First-principles data

1. orthorhombic Al2GaPAs2(010) surface (space group Imm2), 18.0 Å thick layer: SCAN electron affinity 4.20 eV
2. BNbO4 (space group I41/amd), (110) surface, 4.4 Å film: DFT-PBEsol electron affinity 5.33 eV
3. monoclinic Ni3Mg4(001) surface (space group C2/m), 16.0 Å thick layer: DFT-r2SCAN density of states within about 0.2 eV of the Fermi level 0.597 states/eV per atom
4. AgCo3 (space group Pm-3m), (111) surface, 4.3 Å film: DFT-PBE surface energy 1.32 J/m2
5. rhombohedral ordered InSe0.5S0.5 (space group R3m), two-dimensional (2D) nanosheet, number of layers: 3: PBE+D3(BJ) (remark: doubtful) electron affinity 4.57 eV
6. rhombohedral RbCsO6Cl2 (space group R3m), Se atom occupying a Cl lattice site (site 2 of 2), on 1 of 6 sublattice sites: HSE06@PBE calculated widest gap near the Fermi level 4.387 eV, calculated gap between filled and empty levels 2.035 eV, net spin moment of the cell 1 μB, largest spin moment on one atom 0.145 μB
7. zinc-blende GaN (space group F-43m), (110) surface, 4.8 Å film: DFT-PBE electron affinity 4.34 eV; vs measured: GaN (P63mc): electron affinity = 4.1 eV
8. rhombohedral ordered In0.5Ga0.5S (space group R3m), two-dimensional (2D) nanosheet, number of layers: 4: HSE06@PBE (remark: doubtful) ionization energy 6.73 eV
9. trigonal PtSeTe (space group P3m1), two-dimensional (2D) nanosheet, 1 ML: DFT-PBEsol (remark: doubtful) ionization energy 5.59 eV
10. RuPd2NiGe2 (space group P-4m2): DFT-PBE density of states within about 0.4 eV of the Fermi level 0.716 states/eV per atom
11. monoclinic SnPb4MgS6(110) surface (space group P2/m), 3.6 Å thick layer: SevenNet-l3i5 (machine-learned potential) surface energy 0.39 J/m2
12. trigonal Mo2S2SeTe (space group P3m1), neutral S vacancy (site 1 of 2), relative to the pure elements, supercell of 24 atoms: DFT (LDA) (remark: doubtful: it includes the strain energy of another functional's geometry) formation energy 3.87 eV
13. hexagonal ordered Na1.5Li1.5Bi(11-20) surface (space group P-6m2), 13.0 Å thick layer: DFT-PBE mean distance to the nearest neighbour 2.966 Å, distance between the film's outermost nuclei 11.23 Å, shortest distance between two atoms 2.788 Å
14. tetragonal Fe2CaPAs (space group I4mm): DFT-PBEsol formation energy -0.78 eV/atom
15. tetragonal AlLa6Mg (space group P4/mmm), neutral La vacancy (next to 2 Al, 8 La and 2 Mg), 32 atoms per supercell: vdW-DF-C09 density of states within about 0.4 eV of the Fermi level 1.266 states/eV per atom
16. PbBr2, two-dimensional (2D) nanosheet: DFT-HSE06 electron affinity 3.78 eV
17. α-PbO2-type GeO2 (space group Pbcn), (010) surface, 5.4 Å film: PBE0@PBE ionization energy 9.51 eV
18. MnO2 (space group P42nm): PW91 largest spin moment on one atom 2.546 μB; vs measured: MnO2 (P42/mnm): ordered moment = 2.34 μB (for Mn)
19. orthorhombic SnGeSi4(010) surface (space group Imm2), film thickness: 4.0 Å, termination: H: DFT-HSE06 electron affinity 2.93 eV
20. In2Ga2AlP5 (space group Cm), neutral P vacancy (next to 2 Ga and 2 In), 30-atom cell, from the pure elements: DFT-r2SCAN formation energy 3.13 eV
21. MgTiO3 (space group C2/m): DFT-PBEsol formation energy -3.02 eV/atom; vs measured: MgTiO3 (R-3): formation enthalpy = -1576.2 kJ/mol
22. rhombohedral AlBiO3 (space group R3c): DFT (LDA) hole mass (harmonic mean over directions) 1.935 m_e
23. orthorhombic PtIrSi2 (space group Pmc21), neutral Si vacancy (next to 4 Ir, 2 Pt and 2 Si), 32 atoms per supercell: DFT-PBEsol density of states within about 0.4 eV of the Fermi level 0.267 states/eV per atom
24. NbNi3 (space group Pmmn), neutral Ni vacancy (site 1 of 2), 32-atom cell: DFT-PBEsol density of states within about 0.4 eV of the Fermi level 0.659 states/eV per atom